Simulation summary

RuGe in Pm$\bar{3}$m, -1.2% uniaxial strain along [001] | PET-OMat-S (machine-learned potential) | volume: 13.9 Å^3/atom
Co$_{4}$NiSi$_{10}$ in R$\bar{3}$m | r2SCAN | volume: 12.6 Å^3/atom
Ta$_{3}$Fe$_{3}$S$_{8}$ in R$\bar{3}$m | MACE-MPA-0 (machine-learned potential) | volume: 17.9 Å^3/atom
K$_{3}$TaNb$_{2}$O$_{9}$ in Cmmm, -0.5% uniaxial strain along [010] | PBEsol | volume: 12.7 Å^3/atom
AuTa in P4/mmm | PBEsol | volume: 17.0 Å^3/atom
TiWO5 in I4mm, at 8 GPa | PET-OMAD-S (machine-learned potential) | volume: 16.3 Å^3/atom
TiSiO4 in C2, +1% biaxial strain in the (001) plane | PBEsol | volume: 20.7 Å^3/atom
Hf$_{3}$Zr$_{3}$AlGe in R$\bar{3}$ | SevenNet-l3i5 (machine-learned potential) | volume: 20.2 Å^3/atom
zincblende ZnO, +3% biaxial strain in the (111) plane | r2SCAN | volume: 12.2 Å^3/atom [measured: unstrained ZnO (P63mc): volume 11.90 Å³/atom (298 K, diffraction)]
ZnPbSn$_{2}$O$_{6}$ in Cm | PBE | volume: 16.9 Å^3/atom
sulvanite Cu$_{3}$NbS$_{4}$ | MACE-MPA-0+D3(BJ) (machine-learned potential) | volume: 19.9 Å^3/atom [measured: volume 20.80 Å³/atom (294 K, diffraction)]
Cu$_{2}$GaAlO$_{4}$ in P$\bar{3}$m1, +2% uniaxial strain along [0001] | PET-MAD-S 1.6+D3(BJ) (machine-learned potential) | volume: 10.4 Å^3/atom
TiO$_{2}$ in P4$_{2}$/nmc | LDA | volume: 9.3 Å^3/atom [measured: TiO2 (P42/mnm): volume 10.39 Å³/atom (diffraction)]
Li$_{2}$AlInTe$_{4}$ in I$\bar{4}$ | PBEsol | volume: 31.0 Å^3/atom
HgS in P3221 | PBE | volume: 28.1 Å^3/atom [measured: volume 23.55 Å³/atom (diffraction)]
sphalerite (ZnS), +3% biaxial strain in the (001) plane | PBEsol | volume: 19.6 Å^3/atom [measured: unstrained ZnS (F-43m): volume 19.78 Å³/atom (diffraction)]
GeSi3 in Cm, -0.75% uniaxial strain along [100] | Tersoff (force field) | volume: 20.6 Å^3/atom
ZnSnO$_{2}$ in Pm, +1.5% biaxial strain in the (001) plane | PBE | volume: 15.9 Å^3/atom
cubic SrTiO3 in Pm-3m | PBEsol | volume: 11.8 Å^3/atom [measured: volume 11.85 Å³/atom (diffraction)]
SnSiO4 in P2, +1% uniaxial strain along [010] | PET-OMat-S (machine-learned potential) | volume: 14.8 Å^3/atom
AlB3As4 in P-43m | RPBE+D3 | volume: 16.2 Å^3/atom
rutile IrO$_{2}$ | r2SCAN+SOC | volume: 10.7 Å^3/atom [measured: volume 10.68 Å³/atom (diffraction)]
SiSn in P-6m2 | WC | volume: 26.4 Å^3/atom
W$_{3}$MoSe$_{6}$Te$_{2}$ in P3m1 | MACE-MPA-0+D3(BJ) (machine-learned potential) | volume: 21.5 Å^3/atom
ScTaO$_{4}$ in Pc, at 6 GPa | PBEsol | volume: 10.4 Å^3/atom
cubic TaN | rVV10 | volume: 11.1 Å^3/atom [measured: TaN (P6/mmm): volume 11.28 Å³/atom (diffraction)]
wurtzite AlSb in P63mc | PBEsol | volume: 29.2 Å^3/atom [measured: AlSb (F-43m): volume 28.86 Å³/atom (diffraction)]
intermetallic V₄Pd₂AlBi in Cm, #8 | PBEsol | volume: 15.0 Å^3/atom
GeSe$_{2}$ in P$\bar{3}$m1 | LDA | volume: 21.3 Å^3/atom
SnSb$_{2}$Se$_{2}$Te$_{2}$ in R$\bar{3}$m | PBEsol | volume: 27.7 Å^3/atom
YScAlN$_{3}$ in C2/m, at 1.5 GPa | PBE | volume: 11.7 Å^3/atom
δ-NbN | BLYP | volume: 11.3 Å^3/atom [measured: volume 10.57 Å³/atom (diffraction)]